Simulation summary

## LaFeGa₅ (space group P4/mmm)
LAK results
remark: not the ground state; doubtful: it includes the strain energy of another functional's geometry
E_f: -0.2 eV per atom

## Ca₃ScAu₄ (space group P4/mmm)
DFT (r2SCAN) results
density of states within about 0.2 eV of the Fermi energy: 0.673 states/eV per atom

## Mo2Cu3 (space group P4/nmm)
DFT (PBEsol) results
volume per atom: 13 Å³ per atom

## Sc₂PdCu (space group P4/mmm)
PET-OMAD-S (machine-learned potential) results
lowest optical phonon frequency at Γ (imaginary shown as negative): 110.9 cm^-1

## V₈Re (space group I4/mmm)
MACE-MPA-0 (machine-learned potential) results
remark: without LO-TO splitting
top zone-centre optical mode: 287 cm^-1

## SrPtGa₆ (space group P4/mmm)
rSCAN results
E_f: -0.5 eV per atom

## Rb₂GeBr₃Cl₂I (space group P1)
optB88-vdW results
spectral reflectance at 589 nm: 12.26 %
real part of the complex refractive index at 589 nm: 1.911
absorption index k at 589 nm: 0.488
real part of the complex refractive index at 193 nm: 2.272
absorption index k at 193 nm: 0.921

## Ag2ZnSiO4 (space group I-4)
r2SCAN0 results
calculated minimum vertical band gap: 3.524 eV
median energy of optical transitions: 11.49 eV

## Cu₃In₂Bi (space group Amm2)
PET-MAD-S 1.6 (machine-learned potential) results
volume per atom: 19 Å³ per atom

## ordered CoPdGe₀.₅Si₀.₅ (space group P4mm)
hybrid DFT (HSE06) results
remark: doubtful
volume per atom: 15 Å³ per atom

## sulfur (S) (space group Cmcm)
HSE06+D3 results
calculated minimum vertical band gap: 2.057 eV
hole conductivity effective mass (directional harmonic mean): 1.396 m_0

## Co₃AuAl₄ (space group P3m1)
hybrid DFT (HSE06) results
remark: doubtful: it includes the strain energy of another functional's geometry
E_f: -0.1 eV per atom

## Ir₃Cu (space group I4/mmm)
MACE-MPA-0 (machine-learned potential) results
E_f: 0.1 eV per atom

## Fe6CoNi5 (space group P2/m), at 9 GPa
PET-OMat-S (machine-learned potential) results
volume per atom: 10 Å³ per atom

## BaMgAuSi2 (space group I-4m2)
AM05 results
volume per atom: 21 Å³ per atom

## BaBiPO₆ (space group P312)
RPA@r2SCAN results
E_f: -1.9 eV per atom

## LuHBrI (space group P3̄m1), ordering with P3̄m1 symmetry, 15% of pairs unlike
vdW-DF results
remark: doubtful: it includes the strain energy of another functional's geometry
energy measured from that of the P3̄m1 ordering with an unlike-pair fraction of 10%: 0.726 meV/atom

## ScHfCoZn (space group P4mm), spins ferromagnetic
DFT (PBEsol) results
remark: doubtful
net magnetization: 0.1 μB/atom

## Sc₄RuCu₂Zn (space group R3̄m), keeping the Sc₄RuPd₂Zn lattice
hybrid DFT (HSE06) results
calculated bandgap: 0.0 eV

## PtZn₂Ag₂ (space group Cm)
HSEsol results
volume per atom: 15 Å³ per atom

## Ti₃Cu₄ (space group I4/mmm), uniaxial strain ε = -1.6% along [001]
DFT (PBEsol) results
density of states within about 0.2 eV of the Fermi energy: 0.554 states/eV per atom
spin polarization near E_F: 3.58 %
maximum local spin moment: 0.236 μB
total energy per atom referenced to zero strain: 1.792 meV/atom
uniaxial tensile stress (negative in compression): -2.577 GPa
measured: unstrained Ti3Cu4 (I4/mmm): ordered moment = 0.17 μB (single crystal, for Ti, 5 K, single-crystal neutron diffraction)

## Sr2ZrPt3Sb4 (space group P-4m2), +1.2% biaxial strain in the (001) plane
LDA+SOC results
volume per atom: 23 Å³ per atom

## In3GaP4 (space group I-42m), on the lattice of In3GaAs4
PET-OMat-S+D3(BJ) (machine-learned potential) results
elastic stiffness coefficient c44: 40.47 GPa
Poisson's ratio (Voigt–Reuss–Hill average): 0.155
aggregate compressional wave velocity V_P: 4.371 km/s
transverse sound velocity v_t of the polycrystalline aggregate: 2.792 km/s
Debye temperature (elastic): 304.2 K

## PbCdSe₂ (space group P3m1), external pressure of 6 GPa
SevenNet-l3i5 (machine-learned potential) results
volume per atom: 30 Å³ per atom

## Ta₆MoW₄Ir (space group Imm2)
SevenNet-l3i5 (machine-learned potential) results
G_Hill: 56.30 GPa
E_Hill: 157.4 GPa
Poisson's ratio (Voigt–Reuss–Hill average): 0.398
aggregate compressional wave velocity V_P: 4.386 km/s
transverse sound velocity v_t of the polycrystalline aggregate: 1.807 km/s
Debye temperature (elastic): 237.1 K

## Ca₂Mg₅Si₃ (space group P4mm)
DFT (PBEsol) results
volume per atom: 22 Å³ per atom

## MgBi₂O₆ (space group P4₂/mnm), (001) plane strained biaxially by +2%, remaining dimensions unchanged
hybrid DFT (HSE06) results
calculated minimum vertical band gap: 0.860 eV
median energy of optical transitions: 6.459 eV
measured: unstrained MgBi2O6 (trirutile, P42/mnm): band gap = 1.61 eV

## Hf₂Ir₂Zn (space group P4/mbm)
PET-OMat-S (machine-learned potential) results
remark: without LO-TO splitting
top zone-centre optical mode: 176 cm^-1

## Rb2UF6 (space group P-62m)
DFT (PBEsol) results
E_f: -3.2 eV per atom

## potassium nickel trichloride (KNiCl₃) (space group Pm3̄m), keeping the KHgCl₃ lattice
SCAN+rVV10 results
maximum local spin moment: 1.728 μB

## ScPtCuTl (space group F4̄3m)
DFT (PBEsol) results
density of states within about 0.2 eV of the Fermi energy: 0.509 states/eV per atom
Fermi-surface average of v_F: 5.740 10⁵ m/s

## ordered Pb₂SnS₀.₅Te₂.₅ (space group P3m1)
hybrid DFT (HSE06) results
remark: doubtful: it includes the strain energy of another functional's geometry
E_f: -0.4 eV per atom